hexagonal disodium peroxide (No. 189) | LAK | cell volume per atom 12 Å³ per atom; vs measured: volume 12.40 Å³/atom (diffraction)
orthorhombic iron diselenide | PBE+D3 | compression modulus 131 GPa; vs measured: bulk modulus 114.1 GPa (marcasite type (ferroselite), single crystal, 298 K, third-order Birch-Murnaghan fit, pressure derivative fixed at 4.6, X-ray diffraction under pressure)
cubic Au2HfAl (No. 225) | PBE0 | lattice parameter a 6.581 Å; vs measured: a = 6.55 Å (Cu2AlMn type, from two-phase alloy of this nominal composition, X-ray powder diffraction)
tetragonal zinc(II) fluoride | r2SCAN+D4 (remark: the highest polar mode's) | TO(Γ) frequency 395 cm^-1
rocksalt burnt lime | B3LYP | TO(Γ) frequency 268 cm^-1; vs measured: zone-centre TO phonon 295 cm⁻¹
cubic aluminium arsenide | vdW-DF3-opt2 | calculated electronic band gap 1.5 eV; vs measured: band gap 2.2 eV (0 K)
triclinic niobium(V) bromide (No. 2) | r2SCAN+D4 | calculated direct band gap 1.87 eV
LuCo3 (R-3m) | revPBE+D3 | spin moment per Lu atom 0.16 μB | spin moment per Co atom 1.51 μB
orthorhombic Cs2AgF4 (No. 64) | optB88-vdW | calculated electronic band gap 0.4 eV; vs measured: Cs2AgF4 (phase not stated): optical gap 2.2 eV (optical absorption)
monoclinic K4Ge(P2S6)2 (No. 15) | r2SCAN | E_f -0.8 eV per atom
orthorhombic Cs2HgSn3Se8 (No. 19) | r2SCAN | cell volume per atom 35 Å³ per atom; vs measured: volume 33.20 Å³/atom (293 K, diffraction)
Ta3N5 (Cmcm) | PBEsol (remark: the highest polar mode's) | TO(Γ) frequency 840 cm^-1
trigonal CaMg2Bi2 (No. 164), based on the r²SCAN-rVV10 crystal structure | PBE0 | calculated direct band gap 1.63 eV
rocksalt thulium(II) telluride, 4f electrons not frozen in the core | BLYP (remark: the same as without the splitting, since it is a metal in BLYP) | highest Γ-point phonon frequency including LO-TO splitting 99.1 cm^-1; vs measured: zone-centre LO phonon 146 cm⁻¹ (IR reflectivity)
YLF (lithium yttrium tetrafluoride), at the r2SCAN geometry | B3LYP | calculated direct band gap 10.60 eV; vs measured: optical gap 10.5 eV (host band transition energy)
brucite Mg(OH)2 (P-3m1) | r2SCAN+rVV10 | ε_inf 2.51; vs measured: electronic permittivity 2.5 (brucite, single crystal, along c, square of measured refractive index)
LiGaS2 (Pna21), on the r2SCAN structure | PBE0 | calculated electronic band gap 4.9 eV; vs measured: band gap 4.15 eV (orthorhombic Pna21, single crystal, optical absorption)
orthorhombic Pd2Ga (No. 62) | optB88-vdW | cell volume per atom 15 Å³ per atom; vs measured: volume 14.43 Å³/atom (295 K, diffraction)
L21 Pd2HfAl | AM05 | longitudinal sound speed 4.36 km s⁻¹ | shear sound velocity 1.52 km s⁻¹ | Debye characteristic temperature 204 K; vs measured: Debye temperature 177 K (cubic Heusler, calorimetric, heat capacity)
1T-vanadium(IV) selenide | PBEsol | lattice parameter a 3.277 Å | lattice constant c 6.176 Å; vs measured: a = 3.358, c = 6.101 Å (1T polytype, 300 K, powder X-ray diffraction)
orthorhombic RbPSe6 (No. 29) | PBE0 | E_f -0.4 eV per atom
D022 VNi3 | AM05 | spin moment per V atom 0.00 μB | spin moment per Ni atom 0.00 μB
orthorhombic disilver tungstate (No. 34) | RPBE | cell volume per atom 16 Å³ per atom
fersmite (calcium metaniobate) | rev-vdW-DF2 | lattice parameter a 15.006 Å | lattice parameter b 5.786 Å | lattice constant c 5.226 Å; vs measured: a = 14.94, b = 5.73, c = 5.22 Å (single crystal, single-crystal X-ray photographs, on the paper's own axes)
trippkeite copper(II) metaarsenite | vdW-DF-cx | shear modulus of a randomly oriented polycrystal 11.1 GPa | Young's modulus (isotropic average) 29.9 GPa | Poisson's ratio of a randomly oriented polycrystal 0.352 | single-crystal elastic constant C11 32.9 GPa | single-crystal elastic constant C12 29.4 GPa | single-crystal elastic constant C13 18.0 GPa
trigonal barium nickel tantalate (No. 164) | r2SCAN, with HSE06's ε∞ | static εr 25; vs measured: static permittivity 23 (perovskite, ceramic, microwave, about 7 GHz)
β-gallium monosulfide (No. 194) | HSEsol | E_f -0.8 eV per atom; vs measured: formation enthalpy -209.2 kJ/mol, or -1.084 eV/atom (hexagonal, 298 K)
orthorhombic lead tetraborate (No. 31) | B3LYP | E_f -2.4 eV per atom; vs measured: formation enthalpy -683 kcal/mol (polycrystal, 298 K, solution calorimetry)
LiV3O8 (P21/m) | PBE | E_f -2.3 eV per atom
hexagonal Yb2Ni12P7 (No. 174) | r2SCAN | net spin moment 0.0 μB per atom
triclinic cupric tungstate (No. 2) | vdW-DF3-opt2 | lattice parameter a 4.700 Å | lattice parameter b 4.897 Å | lattice constant c 5.906 Å | unit-cell parameter α 87.61 degrees | β 82.54 degrees | γ 87.19 degrees; vs measured: a = 4.709, b = 5.845, c = 4.884 Å (triclinic cuproscheelite, powder x-ray diffraction, on the paper's own axes)
Ag8SiS6 (Pna21) | HSE06 | E_f -0.3 eV per atom